Simulation summary

PBEsol run on Ba2Ca5 (100) surface [C2/m, #12], 19.7 Å thick layer finished: average nearest-neighbor distance = 3.827 Å, vertical distance between the film's topmost and bottommost nuclei = 17.94 Å, shortest interatomic distance = 3.709 Å
PBEsol run on FeLiP [P4/nmm, #129], Cr-on-Fe substitution, 12.5% Cr doping finished: lattice parameter along the a axis = 3.649 Å, unit cell dimension c = 5.938 Å, average distance from the dopant site to its 4 nearest neighbors = 2.268 Å, relative change in volume per atom = 0.586 %
HSE06@PBE run on α-cristobalite SiO2 [P41212], (100) surface, 4.9 Å film finished: calculated direct band gap = 7.776 eV [experiment: bulk SiO2 (P42/mnm): optical gap 8.75 eV (single crystal, 290 K, optical absorption threshold)]
r2SCAN+D3(BJ) run on As2C2Te [P-3m1, #164] finished: density of electronic states g(E) within roughly 0.4 eV on either side of the Fermi level = 0.228 states/eV per atom
r2SCAN run on BaGa4Sn [P3m1, #156] finished: volumetric mass density = 6.092 g/cm^3, average nearest-neighbor distance = 2.890 Å, lattice parameter along the a axis = 4.765 Å, unit cell dimension c = 7.416 Å, average distance from Sn to its 4 nearest neighbors = 2.797 Å, average distance from Ga to its 4 nearest neighbors = 2.818 Å
PBEsol+D3(BJ) run on beta-trisilicon tetranitride (0001) surface, 4.4 Å thick layer (remark: doubtful: it includes the strain energy of another functional's geometry) finished: surface energy = 3.49 J/m2 [experiment: Si3N4 (phase not stated): mean surface energy 1.8 J/m² (clean powder)]
r2SCAN run on TaWS4 [P-6m2] finished: density of electronic states g(E) within roughly 0.4 eV on either side of the Fermi level = 0.319 states/eV per atom
r2SCAN run on Ba2O6SnTi [Fm-3m, #225], Hf-on-Sn substitution, site fraction 1/4 (remark: doubtful) finished: energy of substitution = -6.20 eV